First-principles data

formula & symmetry & case & theory & remark & result & measured \\
\hline
InAg$_5$Sb & P4/mmm & - & PET-OMat-S (machine-learned potential) & - & ΔH$_f$ 0.0 eV/atom & - \\
In$_6$P$_5$As & Pmm2 & - & r2SCAN meta-GGA & - & cell volume per atom 26 Å³/atom & - \\
NbRb$_2$SeCl$_5$ & I4mm & - & r2SCAN+D3(BJ) & - & static dielectric constant 8 & - \\
GaAl$_2$PdSr$_2$ & P-6m2 & - & GGA-PBEsol & without LO-TO splitting & highest phonon wavenumber at q = 0 (without LO–TO splitting) 313 cm^-1 & - \\
tetragonal lead titanate & P4mm & +2% biaxial strain in the (110) plane & PET-MAD-S 1.6+D3(BJ) (machine-learned potential) & doubtful: it relaxed to a cell whose proportions differ from the given one's by over 8% & E$_{strained}$ − E$_{unstrained}$ 5.841 meV per atom; average in-plane normal stress (+ tensile, − compressive) 3.600 GPa & - \\
silver gallium selenide & P4$_2$/m & - & GGA-PBEsol & - & ΔH$_f$ -0.3 eV/atom & AgGaSe2 (I-42d): formation enthalpy -239.4 kJ/mol (298 K, EMF) \\
CuSrGe$_3$ & I4mm & on the lattice of SrPtGe3 & GGA-PBEsol & - & calculated VBM–CBM gap 0.0 eV & - \\
Al4PNSb2 & Amm2 & - & r2SCAN meta-GGA & - & calculated VBM–CBM gap 0.0 eV & - \\
Sn$_2$ZrS$_6$ & R-3 & - & vdW-DF & - & cell volume per atom 26 Å³/atom & - \\
gamma-indium monoselenide & - & -3% uniaxial strain along [1-100] & rVV10 & doubtful: the gap is so narrow that the bands may be crossed or inverted & calculated VBM–CBM gap 0.1 eV & unstrained InSe (R3m): band gap 1.26 eV (300 K, Photoluminescence) \\
Au$_3$Nb & P4/nmm & - & GGA-PBEsol & - & density of states N(E) averaged over approximately E$_F$ ± 0.2 eV 0.725 states/eV per atom & - \\
InNaSe$_2$ & C2 & on the lattice of NaInS2 & r2SCAN meta-GGA & - & mean nearest-neighbour distance 2.613 Å; ⟨d⟩ from the Se site to its 2 NNs 2.556 Å & - \\
MgHg4STe4 & Imm2 & - & HSE06 hybrid DFT & - & calculated VBM–CBM gap 0.3 eV & - \\
CuPdLa$_2$Ge$_2$ & P-6m2 & on the lattice of La2NiCuGe2 & GGA-PBEsol & - & phonon-limited basal-plane resistivity at 300 K 32.97 μΩ·cm; phonon-limited resistivity along the c axis at 300 K 496.8 μΩ·cm; EPC constant λ 0.360; mean free path l$_e$ of conduction electrons at 300 K 5.985 nm & - \\
NaPS$_3$ & Immm & - & GGA-PBEsol & - & ΔH$_f$ -0.6 eV/atom & - \\
ZnSbAs$_2$ & Cm & on the lattice of SnSbAs2 & HISS & doubtful: a control may not isolate what it is meant to, or may not be quite as described & density of states N(E) averaged over approximately E$_F$ ± 0.2 eV 0.300 states/eV per atom; average Fermi velocity 7.068 10⁵ m/s & - \\
3R-tungsten disulfide & R3m & +0.5% uniaxial strain along [11-20] & r2SCAN+D3(BJ) & - & mean transverse strain ε$_{trans}$ -0.111 % & - \\
Hf$_3$Si & I4/mmm & - & GGA-PBEsol & - & cell volume per atom 19 Å³/atom & - \\
Al$_2$InP$_3$ & P3m1 & +1% biaxial strain in the (0001) plane & r2SCAN meta-GGA & - & cell volume per atom 22 Å³/atom & - \\
C11b PdTi$_2$ & - & +1.5% biaxial strain in the (110) plane, other dimensions held & r2SCAN meta-GGA & - & lowest q = 0 optical phonon frequency ν$_{opt}$ (minus sign if imaginary) 138.4 cm^-1 & - \\
Cu$_2$MgGeSe$_4$ & I-42m & - & r2SCAN meta-GGA & - & lowest q = 0 optical phonon frequency ν$_{opt}$ (minus sign if imaginary) 60.38 cm^-1 & - \\
Rh$_2$Ti$_2$AsP & P-4m2 & - & HSEsol & - & calculated minimum vertical band gap 1.616 eV & - \\
TaW$_5$N$_6$ & P3m1 & - & GGA-PBEsol & doubtful & phonon-limited basal-plane resistivity at 300 K 118.3 μΩ·cm; phonon-limited resistivity along the c axis at 300 K 173.2 μΩ·cm; EPC constant λ 1.972; mean free path l$_e$ of conduction electrons at 300 K 0.948 nm & - \\
2H-CuAlO2 & P63/mmc & -1% biaxial strain in the (11-20) plane & GLLB-SC & - & calculated minimum vertical band gap 4.373 eV & - \\